First-principles data

1. Ba1 O8 Pd1 V2 (P-3, No. 147), (11-20)-plane biaxial strain: +1%: r²SCAN a-axis lattice constant 5.179 Å, c-axis lattice parameter 7.489 Å, ρ 4.557 g/cm3, mean nearest-neighbour distance 1.829 Å, smallest first-neighbour distance of vanadium 1.657 Å, longest V–neighbour distance in the first coordination sphere 1.735 Å
2. Sn2GeSi (P3m1), -0.75% biaxial strain in the (11-20) plane: r²SCAN a-axis lattice constant 4.229 Å, c-axis lattice parameter 7.106 Å, ρ 5.067 g/cm3, mean nearest-neighbour distance 2.575 Å, smallest first-neighbour distance of tin 2.587 Å, longest Sn–neighbour distance in the first coordination sphere 2.729 Å
3. Hg1 Mg1 Te2 (I-42d, No. 122), at 1 gigapascals: r²SCAN a-axis lattice constant 6.447 Å, c-axis lattice parameter 13.00 Å, ρ 5.902 g/cm3, mean nearest-neighbour distance 2.785 Å, smallest first-neighbour distance of mercury 2.828 Å, longest Hg–neighbour distance in the first coordination sphere 2.828 Å
4. As2 Ba1 Hf1 (R-3m, No. 166): r²SCAN a-axis lattice constant 4.076 Å, c-axis lattice parameter 22.13 Å, ρ 7.285 g/cm3, mean nearest-neighbour distance 2.885 Å
5. Ag1 Cs3 K2 Sb2 (R-3m, No. 166), (0001)-plane biaxial strain: -3%: HSE a-axis lattice constant 6.108 Å, c-axis lattice parameter 30.01 Å, ρ 4.256 g/cm3, mean nearest-neighbour distance 3.316 Å, smallest first-neighbour distance of potassium 3.618 Å, longest K–neighbour distance in the first coordination sphere 3.823 Å
6. vanadium diphosphide (VP2) (C2/m, No. 12), under uniaxial strain of -1.6% in the [001] direction: r²SCAN a-axis lattice constant 8.402 Å, lattice parameter b 3.122 Å, c-axis lattice parameter 7.043 Å, ρ 4.633 g/cm3, mean nearest-neighbour distance 2.362 Å, smallest first-neighbour distance of vanadium 2.407 Å; vs lab value: VP2 (C2/m): a = 8.463, b = 3.105, c = 7.169 Å (Rietveld refinement of powder XRD, on the paper's own axes); unstrained VP2 (C2/m): density = 4.557 g/cm³ (X-ray)
7. Al2 Te5 (Cmc2_1, No. 36), (001)-plane biaxial strain: +1%: HSE06+D3 a-axis lattice constant 4.185 Å, lattice parameter b 16.20 Å, c-axis lattice parameter 13.85 Å, ρ 4.893 g/cm3, mean nearest-neighbour distance 2.656 Å, smallest first-neighbour distance of tellurium 2.565 Å
8. Pb4S2SeTe (Cm): GGA-PBEsol a-axis lattice constant 14.30 Å, lattice parameter b 4.303 Å, c-axis lattice parameter 7.427 Å, ρ 8.110 g/cm3, mean nearest-neighbour distance 3.000 Å, lattice angle β of the conventional cell 99.79 °
9. Bi4 S7 Sn1 (P-3m1, No. 164): r2SCAN+rVV10 a-axis lattice constant 4.027 Å, c-axis lattice parameter 22.06 Å, ρ 6.319 g/cm3, mean nearest-neighbour distance 2.784 Å, smallest first-neighbour distance of sulfur 2.723 Å, longest S–neighbour distance in the first coordination sphere 2.991 Å
10. La1 Lu1 S1 Se1 (Cm, No. 8): r²SCAN a-axis lattice constant 6.907 Å, lattice parameter b 3.985 Å, c-axis lattice parameter 7.268 Å, ρ 7.435 g/cm3, mean nearest-neighbour distance 2.775 Å, average distance between Lu and its 6 nearest neighbours 2.757 Å
11. Cl6 Cs2 Li1 Tl1 (Fm-3m, No. 225): r²SCAN a-axis lattice constant 10.44 Å, ρ 4.026 g/cm3, mean nearest-neighbour distance 2.825 Å
12. 2H-copper(I) aluminate (P6_3/mmc, No. 194), under uniaxial strain of -3% in the [1-100] direction: r²SCAN a-axis lattice constant 2.785 Å, c-axis lattice parameter 11.36 Å, ρ 5.240 g/cm3, mean nearest-neighbour distance 1.868 Å, smallest first-neighbour distance of aluminum 1.868 Å, longest Al–neighbour distance in the first coordination sphere 1.903 Å; vs lab value: unstrained CuAlO2 (delafossite, 2H, P63/mmc): a = 2.863, c = 11.314 Å; unstrained CuAlO2 (rhombohedral, R-3m): density = 5.104 g/cm³ (X-ray)
13. LaRhSi2 (R-3m): r²SCAN a-axis lattice constant 4.094 Å, c-axis lattice parameter 16.02 Å, ρ 6.382 g/cm3, mean nearest-neighbour distance 2.615 Å
14. Pb3 S1 Te2 (P-3m1, No. 164): HSE a-axis lattice constant 7.750 Å, lattice parameter b 4.475 Å, c-axis lattice parameter 10.97 Å, ρ 7.936 g/cm3, mean nearest-neighbour distance 3.132 Å, average distance between S and its 6 nearest neighbours 3.032 Å
15. YTlSSe (P-6m2), -3.6% uniaxial strain along [0001]: r²SCAN a-axis lattice constant 4.125 Å, c-axis lattice parameter 14.76 Å, ρ 6.176 g/cm3, mean nearest-neighbour distance 2.908 Å, smallest first-neighbour distance of thallium 3.215 Å, longest Tl–neighbour distance in the first coordination sphere 3.258 Å
16. Al1 Fe2 Zr2 (Immm, No. 71), under uniaxial strain of -3% in the [100] direction: r²SCAN a-axis lattice constant 3.957 Å, lattice parameter b 5.193 Å, c-axis lattice parameter 7.779 Å, ρ 6.672 g/cm3, mean nearest-neighbour distance 2.439 Å, smallest first-neighbour distance of aluminum 2.506 Å